A 2D form of AA-stacked graphite (C) (layer count 1) was studied in r²SCAN+rVV10 (remark: doubtful), where its work function equals 4.28 eV. Measurements on C (P63/mmc) find a work function of 4.8 eV (film, 7 layers, Kelvin probe force microscopy in ultra-high vacuum).